Calculated properties

* cubic Cs3AlF6 (Fm-3m): PBE0@PBE computed smallest direct gap 9.465 eV
* Ru2ClBr5 (No. 38), sulfur replacing bromine (site 3 of 3), 5% S substitution: PBE+D3(BJ) lattice constant a 5.802 Å, lattice constant b 11.05 Å, lattice constant c 6.299 Å, mean distance from the doped site to its 2 nearest neighbours 2.209 Å, change in volume per atom -0.555 %
* TiReSi (No. 157), silver replacing rhenium, 1 out of 9: DFT-PBEsol substitution energy 1.8 eV
* AlB2-type hafnium diboride (No. 191), neutral interstitial hydrogen atom, hafnium-rich, 24 atoms/cell: MS2 (remark: doubtful: it includes the strain energy of another functional's geometry) defect formation energy 1.8 eV
* pyrite-type nickel disulfide(001) slab, t_film = 11.0 Å: DFT-PBEsol surface energy 0.3 J/m2
* MgZn4S3O2 (No. 44): DFT-r2SCAN energy of formation -1.4 eV/atom
* trigonal Se (P3121): r²SCAN+D3(BJ) volume 27 Å³/atom; vs expt.: volume 27.26 Å³/atom (diffraction)
* LiC (No. 71), phosphorus replacing carbon, 1 out of 16: DFT-r2SCAN substitution energy 1.7 eV
* InGaSe2 (No. 8), isolated sheet, 1-layer-thick film: PBE+D3(BJ) energy of formation -0.4 eV/atom
* Ge2SiN4 (Cc): PBEsol+D3 computed widest gap near the Fermi level 2.632 eV, computed gap between filled and empty levels 2.632 eV
* MgZnO2 (No. 156), neutral magnesium self-interstitial, 36-atom simulation cell, +2% equibiaxial strain parallel to (0001): DFT-PBEsol largest shift of a host atom 1.200 Å
* Li2TaNbO6(010) slab (No. 38), t_film = 6.6 Å: DFT-PBE (remark: doubtful: it includes the strain energy of another functional's geometry) surface energy 0.1 J/m2
* PtPdSi2 (No. 11), iron replacing palladium, at a (010) biaxial strain of -3% (ordered structure's axes), site fraction 1/8: DFT-r2SCAN (remark: doubtful: it includes the strain energy of another functional's geometry) substitution energy 0.4 eV
* MoAl5 (No. 182), neutral aluminum-on-molybdenum antisite, molybdenum-rich, 48 atoms/cell: DFT-r2SCAN (remark: doubtful) defect formation energy 3.1 eV
* CoNiAl2 (P4/mmm), (110) surface, 4.0 Å film: DFT-r2SCAN work function 4.8 eV
* 1T-titanium diselenide: PET-OMat-S (machine-learned potential) (remark: doubtful: it includes the strain energy of another functional's geometry) energy of formation -1.1 eV/atom
* Ti2GeSi3(100) slab (No. 5), t_film = 6.3 Å: PET-OMat-S (machine-learned potential) surface energy 1.7 J/m2
* Co, (110) film, about 9 Å thick, with Cu for the outermost Co: DFT-PBEsol mean distance to the nearest neighbour 2.428 Å, height between the outermost atoms 7.384 Å, distance from a replaced site to the nearest atom of the rest of the film 2.473 Å
* ScSbSe2Te (R3m), sheet, 1 layer: DFT (LDA) (remark: doubtful) ionization energy 6.2 eV
* Nb4Te3SSe4, isolated sheet: DFT-PBE (remark: doubtful) work function 4.9 eV
* aluminum nitride (AlN), (11-20) slab, ca. 11 Å thick, outermost aluminum exchanged for scandium: DFT-PBE electron affinity 1.7 eV
* Ca3MnO4(010) slab (No. 12), t_film = 6.6 Å: PBE+U ionization energy 2.1 eV
* magnesium oxide (MgO) (No. 136), (100) surface plane, t_film = 13.9 Å: PBEsol+D3(BJ) (remark: doubtful: it includes the strain energy of another functional's geometry) surface energy 1.2 J/m2; vs expt.: MgO (NaCl type, Fm-3m): surface energy 1.15 J/m² ((100) face)
* cobalt disilicide (CoSi2), (110) slab, ca. 9 Å thick, outermost silicon exchanged for molybdenum: DFT-r2SCAN computed band gap 0.0 eV
* ZrWTe8(100) slab (No. 89), t_film = 6.6 Å: PET-OMat-S (machine-learned potential) surface energy 0.1 J/m2
* CaFe2PAs(100) slab (No. 107), t_film = 5.7 Å: MACE-MPA-0 (machine-learned potential) surface energy 1.6 J/m2
* ScAgSn (P31m): DFT-PBEsol density of states within about 0.4 eV of the Fermi level 0.301 states/eV per atom
* magnesium antimonate (MgSb2O6) (No. 136), neutral oxygen vacancy (site 2 of 2), supercell size: 36 atoms: DFT-r2SCAN mean outward shift of the defect site's first shell of neighbours -0.020 Å, largest shift of a host atom 0.085 Å
* CdPbO2(010) slab (No. 11), t_film = 4.0 Å: HSE06@PBE ionization energy 6.0 eV
* MoCrAl (No. 107), neutral interstitial carbon atom, 27-atom simulation cell, with respect to the elemental phases: PET-OMat-S (machine-learned potential) defect formation energy 0.3 eV
* Rb2CaH4 (I4/mmm), (001) surface, 14.6 Å film: DFT (LDA) ionization energy 4.3 eV
* Sn2GeSiO8 (C2): r²SCAN+rVV10 computed widest gap near the Fermi level 3.160 eV, computed gap between filled and empty levels 3.160 eV